## Ag1 C1 N1 S1 [R3m, no. 160]
r²SCAN results
static εr: 6

## ordered MgS0.75Te0.25 [Cm, no. 8]
PET-OMat-S (machine-learned potential) results
lowest ω_opt(Γ) (< 0 if imaginary): 56.53 cm-1

## As4 In4 Mg1 Se1 [R3m, no. 160]
GGA-PBEsol results
lowest ω_opt(Γ) (< 0 if imaginary): 27.54 cm-1

## Bi1 In1 Te2 [R-3m, no. 166]
GGA-PBEsol results
C44: 41.54 GPa
Poisson's ratio (Voigt–Reuss–Hill average): 0.243
longitudinal wave velocity of the polycrystalline aggregate: 3.047 km s⁻¹
isotropic aggregate VS: 1.776 km s⁻¹
θD^el: 184.4 K

## AgInSSe [I212121]
r²SCAN results
cell parameter a: 5.930 Å
cell parameter along the b axis: 6.094 Å
length of lattice vector c: 11.61 Å
density: 5.282 g/cm³
average nearest-neighbor distance ⟨dNN⟩: 2.532 Å

## Mo2 Nb1 Si6 [C222, no. 21]
DFT-LDA results
electronic density of states near the Fermi level (within about 0.2 eV): 0.287 states/eV per atom

## Al1 In3 N1 Sb3 [Amm2, no. 38]
MS-PBEl results
formation energy: 0.1 eV/atom

## BaP3 [P21/c]
r²SCAN results
formation energy: -0.8 eV/atom

## In1 Sb1 Se3 [Cmc21, no. 36], -3% [100] uniaxial strain
Hartree-Fock results
computed VBM–CBM gap: 5.8 eV
experiment: unstrained In1 Sb1 Se3 (α, orthorhombic): band gap 1.1 eV

## Ga1 N1 [R3m, no. 160], (0001) biaxial strain, ε = -1.6%
PET-MAD-S 1.6 (machine-learned potential) results
energy difference ΔE with respect to the unstrained lattice: 8.530 meV/atom
avg. in-plane stress (+ = tension): -7.619 GPa

## Cu1 Mo5 [P4/mmm, no. 123]
HSE results
computed VBM–CBM gap: 0.0 eV

## Ga3NPSb [P3m1]
DFT-LDA results
formation energy: -0.1 eV/atom

## ordered Ba2Sn0.5Ge0.5Se0.5S3.5 [P1, no. 1]
r²SCAN results
atomic volume: 30 Å³/atom

## PdNi5 [P-6m2]
r²SCAN results
remark: doubtful: the result may have an error that comes from the set-up or the analysis; without LO-TO splitting
highest Γ-point phonon frequency: 268 cm-1

## ordered Al0.5In0.25Ga0.25 [P4/mmm, no. 123]
r²SCAN results
formation energy: 0.2 eV/atom

## Cl4 F2 Ge1 Rb2 [C2/m, no. 12]
r²SCAN+SOC results
formation energy: -2.1 eV/atom

## NiAs-type IrSn, (11-20)-plane biaxial strain: +1.5%, cell clamped out of plane
SOGGA results
lowest ω_opt(Γ) (< 0 if imaginary): 100.2 cm-1

## Pd3 S2 [R32, no. 155]
GGA-PBEsol results
atomic volume: 17 Å³/atom

## Bi1 Mo3 [Pm-3n, no. 223]
HSE results
computed VBM–CBM gap: 0.0 eV

## ordered GaAs0.8Sb0.2 [R3m, no. 160]
PET-OMAD-S (machine-learned potential) results
remark: without LO-TO splitting
highest Γ-point phonon frequency: 258 cm-1

## Be1 S4 Te1 Zn4 [R3m, no. 160], -3.6% [11-20] uniaxial strain, lateral dimensions fixed
HISS results
computed direct band gap: 1.374 eV
energy difference ΔE with respect to the unstrained lattice: 10.73 meV/atom
uniaxial normal stress (compression negative): -4.893 GPa

## Co3 Ni1 Pd1 Pt1 [R3m, no. 160]
PBEsol+DMFT results
largest local d moment surviving at long times in the paramagnet: 1.307 μB
maximum equal-time d-shell moment: 1.768 μB
quasi-particle mass in units of the bare band mass: 3.093

## Au4 Mg2 Ni1 [I4/mmm, no. 139]
HSE results
lowest ω_opt(Γ) (< 0 if imaginary): 24.27 cm-1

## hexagonal VSi2
r²SCAN results
atomic volume: 12 Å³/atom
experiment: volume 12.82 Å³/atom (diffraction)

## wurtzite MgSe [P63mc]
PET-OMat-S (machine-learned potential) results
atomic volume: 27 Å³/atom

## Cl1 Mg1 S2 Sb1 [C2/m, no. 12]
RS-DDH results
computed VBM–CBM gap: 3.0 eV

## 3R-MoS2, external pressure of 4 GPa
GFN1-xTB (tight binding) results
remark: doubtful: it relaxed to a cell whose proportions differ from the given one's by over 8%; without LO-TO splitting
highest Γ-point phonon frequency: 417 cm-1
experiment: MoS2 (P63/mmc) at ambient pressure: highest zone-centre phonon 470 cm⁻¹ (300 K, infrared reflectivity)

## C2 Nb2 V1 [R-3m, no. 166]
r²SCAN results
formation energy: -0.6 eV/atom

## Mo5 Sb2 Ti1 [P-4m2, no. 115]
r²SCAN results
atomic volume: 16 Å³/atom

## ordered CdSn0.5Ge0.5N2 [I-4, no. 82]
B3LYP results
C33: 173.3 GPa
C44: 95.80 GPa
Poisson's ratio (Voigt–Reuss–Hill average): 0.292
longitudinal wave velocity of the polycrystalline aggregate: 5.789 km s⁻¹
isotropic aggregate VS: 3.140 km s⁻¹
θD^el: 425.8 K

## O8 P2 Sr1 Zr1 [C2/m, no. 12]
TM results
atomic volume: 14 Å³/atom

## B1 K1 P2 Rb2 [I4/mmm, no. 139]
GGA-PBEsol results
remark: doubtful: the cell is unstable against strain in DFT
C11: 21.39 GPa
C12: 6.47 GPa
C13: 15.11 GPa
C33: 56.48 GPa
C44: -163.6 GPa